First-principles data

With HSE06, we obtain for NaMgAs in P-6m2 (remark: doubtful: it includes the strain energy of another functional's geometry) a formation energy from the elements of -0.53 eV atom⁻¹. With r2SCAN, we obtain for Ba4Ge2SeS7 in P1 a calculated band gap Eg of 2.66 eV. Calculations on HgTe in F-43m with SOGGA (remark: without LO-TO splitting) yield a highest phonon wavenumber at q = 0 (without LO–TO splitting) of 113 cm-1. As measured, HgTe (zinc blende, F-43m) has a highest zone-centre phonon of 116 cm⁻¹ (film, 1.5 K, resonant Raman scattering). Calculations on CuAlS2 in P63/mmc (+1.2% uniaxial strain along [11-20]) with r2SCAN (remark: without LO-TO splitting) yield a highest phonon wavenumber at q = 0 (without LO–TO splitting) of 499 cm-1. In the lab, unstrained CuAlS2 (I-42d) shows a highest zone-centre phonon of 446 cm⁻¹ (single crystal, 300 K, Raman scattering).